mBJ gives triclinic ordered Si₀.₅Ge₀.₅ (P1) a calculated largest energy gap near the Fermi level of 1.083 eV and a calculated E_LUMO − E_HOMO of 1.083 eV. When Si0.5Ge0.5 (alloy, amorphous) is measured, the optical gap is 1.45 eV (film, hydrogenated a-Si,Ge:H, about 50 at.% Ge, glow discharge, Tauc plot).

HSE gives neutral Te_Sb (site 2 of 3) in monoclinic ScSb₃Se₂Te₄ (Cm) (30-atom supercell) a calculated largest energy gap near the Fermi level of 0.386 eV, a calculated E_LUMO − E_HOMO of 0.000 eV, a total magnetization of the cell of 1 μB and a maximum site-projected spin moment of 0.163 μB.

LDA gives Ga5P2As3 (I-4m2) a calculated largest energy gap near the Fermi level of 0.998 eV and a calculated E_LUMO − E_HOMO of 0.998 eV. As measured, GaAs0.6P0.4 (alloy, F-43m) has a band gap of 1.91 eV (300 K).

vdW-DF-cx predicts that monoclinic Sb₂SeSTe (P2/m) has a calculated largest energy gap near the Fermi level of 0.422 eV and a calculated E_LUMO − E_HOMO of 0.422 eV.

GGA-PBEsol predicts that a neutral Mn vacancy in K2MnF4 (I4/mmm) (28-atom cell) (remark: doubtful: the moment doesn't fit the electron count, so bands are partly filled on this k-mesh) has a calculated largest energy gap near the Fermi level of 0.997 eV and a calculated E_LUMO − E_HOMO of 0.000 eV.

HSE predicts that a neutral Sn vacancy in SiSn (F-43m) (32-atom cell) has a calculated largest energy gap near the Fermi level of 0.240 eV and a calculated E_LUMO − E_HOMO of 0.000 eV.

GGA-PBEsol gives Hg_Al in rhombohedral InAlS₃ (R32) (1 in every 6 substituted) a calculated largest energy gap near the Fermi level of 1.126 eV and a calculated E_LUMO − E_HOMO of 0.000 eV.

HSE predicts that orthorhombic Ba₂ZrTiO₆ (Pmm2) has a calculated largest energy gap near the Fermi level of 3.952 eV and a calculated E_LUMO − E_HOMO of 3.952 eV. When Ba2ZrTiO6 (alloy, Pm-3m) is measured, the band gap is 3.3 eV (diffuse reflectance).

rev-vdW-DF2 gives tetragonal Pb₃SnO₄ (P4mm) a calculated largest energy gap near the Fermi level of 1.039 eV and a calculated E_LUMO − E_HOMO of 1.039 eV.

GGA-PBEsol gives neutral Oᵢ in rhombohedral NiO (nickel oxide) (R3̄m) (28-atom supercell) a calculated largest energy gap near the Fermi level of 0.492 eV and a calculated E_LUMO − E_HOMO of 0.492 eV. In experiments on undoped NiO (R-3m), the band gap is 4.0 eV (powder, O K-edge x-ray emission and absorption).

GGA-PBE gives O substituting for N (site 4 of 4) in MgZnSi2N4 (Pc) (1 in 16) a calculated largest energy gap near the Fermi level of 3.155 eV and a calculated E_LUMO − E_HOMO of 0.000 eV.

HSE gives Fe substituting for Al in In2AlPAs2 (Cm) (25% Fe) a calculated largest energy gap near the Fermi level of 0.874 eV, a calculated E_LUMO − E_HOMO of 0.874 eV, a total magnetization of the cell of 5 μB and a maximum site-projected spin moment of 3.754 μB.